At the revPBE level, a (010)-oriented surface of As1 Fe2 S2 Sb1 (P-1, No. 2) (10.8 Å slab) (remark: doubtful) shows a work function of 4.46 eV.
At the LDA level, substitutional Cd on the Sn site in Ag1 Cu2 Sn1 (P-6m2, No. 187) (1 of 8 replaced) (remark: doubtful: it includes the strain energy of another functional's geometry) shows a substitution energy of 0.34 eV.
At the GGA-PBE level, substitutional Si on the Ga site (site 3 of 3) in ordered In0.5Ga0.5N (P3m1, No. 156) (1 of 9 replaced) shows a lattice constant a of 3.386 Å, a lattice constant c of 16.71 Å, a mean distance from the doped site to its 4 nearest neighbours of 1.826 Å and a change in volume per atom of -0.536 %.
According to GGA-PBEsol, a (010)-oriented surface of ordered Hf0.75Zr0.25N (C2/m, No. 12) (6.4 Å slab) has a work function of 3.45 eV.
According to GGA-PBE, a (010)-oriented surface of Ag2 Al3 Co2 (Cm, No. 8) (4.3 Å slab) has a surface energy of 1.60 J/m².
At the GGA-PBE level, a (111)-oriented surface of L12 FeNi3 (8.1 Å slab) shows a density of states within about 0.2 eV of the Fermi level of 0.800 states/eV per atom and a largest spin moment on one atom of 2.915 μB.
At the GGA-PBEsol level, ordered AlAs0.75Sb0.25 (Cm, No. 8) shows a calculated band gap of 0.92 eV.
Experimentally, NaCl (Fm-3m) has a volume of 22.43 Å³/atom (diffraction). At the GGA-PBEsol level, NaCl (I4/mmm) shows a volume of 22.2 Å³ per atom.
When ScCu (Pm-3m) is measured, a = 3.256 Å (diffraction). According to GGA-PBE, B2 ScCu (Pm-3m) has a lattice constant a of 3.255 Å, a density of 5.225 g/cm³, a mean distance to the nearest neighbour of 2.819 Å and a shortest distance between two atoms of 2.819 Å.
At the GGA-PBEsol level, a (010)-oriented surface of Al1 In1 O3 (Cc, No. 9) (9.1 Å slab) (remark: doubtful: the cells may differ in a second way, such as a distortion that only some of them made, so their differences needn't come from the stated change) shows an ionization potential of 6.69 eV.
According to PBEsol+D3(BJ), zincblende AlP has a volume of 20.0 Å³ per atom.
At the GGA-PBE level, a neutral native N interstitial in epsilon-Fe3N (24-atom simulation cell) shows a largest shift of a host atom of 0.067 Å.
At the LDA level, substitutional Bi on the Sn site (site 1 of 2) in Pt1 S4 Sn1 (P3m1, No. 156) (1 of 6 replaced) shows a calculated widest gap near the Fermi level of 0.287 eV and a calculated gap between filled and empty levels of 0.000 eV.
Experiment gives the (110) surface of Ta (Im-3m) a work function of 4.8 eV (bcc, (110) face). At the GGA-PBEsol level, a (110)-oriented surface of bcc Ta (7.0 Å slab) shows a work function of 4.88 eV.
At the GGA-PBE level, the (001) surface of FeSb2 (Pnnm) (5.0 Å film) shows a work function of 4.14 eV.
At the r²SCAN level, substitutional Si on the C site (next to 3 Hf and 3 W) in Al2 C2 Hf3 W1 (P3m1, No. 156) (x_Si = 12.5%) shows a lattice constant a of 3.242 Å, a lattice constant c of 14.10 Å, a mean distance from the doped site to its 6 nearest neighbours of 2.424 Å and a change in volume per atom of 3.559 %.
According to GGA-PBEsol, In1 Nb6 Sn1 (Pm-3, No. 200) (remark: doubtful: the average over energy may be far from the value at the Fermi level itself, and can even change the other way) has a density of states within about 0.4 eV of the Fermi level of 1.213 states/eV per atom.
At the GGA-PBE level, neutral H in an interstitial position in Ag5 O6 Pb2 (P-31m, No. 162) (relative to the pure elements, supercell of 26 atoms) shows a formation energy of -0.25 eV.
At the GGA-PBEsol level, substitutional B on the Si site in α-quartz SiO2 (x_B = 11.1%) shows a net spin moment of the cell of 1 μB and a largest spin moment on one atom of 0.199 μB.
According to GGA-PBEsol, WC-type TaC (P-6m2) has a density of states within about 0.4 eV of the Fermi level of 0.737 states/eV per atom and a highest zone-centre vibration of the computed cell of 530.5 cm⁻¹.
At the Stillinger-Weber (force field) level, ordered Cd0.5Zn0.5Se (R3m, No. 160) shows a volume of 25.1 Å³ per atom.
At the PBE0@PBE level, substitutional Cd on the Ga site in a sheet of Ga1 S1 (1 of 18 replaced) shows a calculated widest gap near the Fermi level of 2.289 eV, a calculated gap between filled and empty levels of 1.547 eV, a net spin moment of the cell of 1 μB and a largest spin moment on one atom of 0.122 μB.
According to MACE-MPA-0 (machine-learned potential), neutral Sc on the In site in In1 N4 Sc2 Y1 (I-4m2, No. 119) (relative to the pure elements, supercell of 32 atoms) has a formation energy of -4.41 eV.
According to GGA-PBEsol, a (101)-oriented surface of L10 FePt (8.7 Å slab) has a density of states within about 0.2 eV of the Fermi level of 0.927 states/eV per atom, a spin polarisation near the Fermi level of -54.75 % and a largest spin moment on one atom of 3.001 μB.
According to r²SCAN, a (11-20)-oriented surface of Al1 Bi2 O6 Ti1 (R-3, No. 148) (11.1 Å slab) has an electron affinity of 3.20 eV.
When Ni (Fm-3m) is measured, a = 3.52 Å. According to GGA-PBE, fcc Ni has a lattice constant a of 3.519 Å.
According to B3LYP, ordered AlAs0.5Sb0.5 (Cm, No. 8) has a calculated band gap of 1.57 eV.
At the GGA-PBE level, substitutional N on the O site in cubic SrZrO3 (x_N = 4.17%) shows a net spin moment of the cell of 1 μB and a largest spin moment on one atom of 0.465 μB.
At the GGA-PBE level, a (001)-oriented surface of orthorhombic PdGe (6.3 Å slab) shows a work function of 4.33 eV.
Experimentally, bulk HfSe2 (1T, P-3m1) has a smallest direct gap of 2.02 eV (reflectivity). At the HSE06@PBE level, an ultrathin sheet of CdI2-type HfSe2 (4 monolayers) shows a calculated smallest direct gap of 2.326 eV.
At the LAK level, the (010) surface of In2Ga3P2As3 (Imm2) (4.1 Å film) shows an ionization potential of 5.14 eV.
At the PET-OMAD-S (machine-learned potential) level, a (110)-oriented surface of In6 Sn1 (C2/m, No. 12) (9.7 Å slab) (remark: doubtful) shows a surface energy of 0.44 J/m².